Computed values

When EuGa2Al2 [I4/mmm] is calculated with r2SCAN, the magnetization is 0.82 T and the spin polarization at the Fermi level is 25 %. Experimentally, it has a saturation moment per atom of 1.4 μB (tetragonal ordered BaAl4-type, Al on 4d and Ga on 4e, single crystal, 1.8 K, magnetisation isotherms up to 7 T).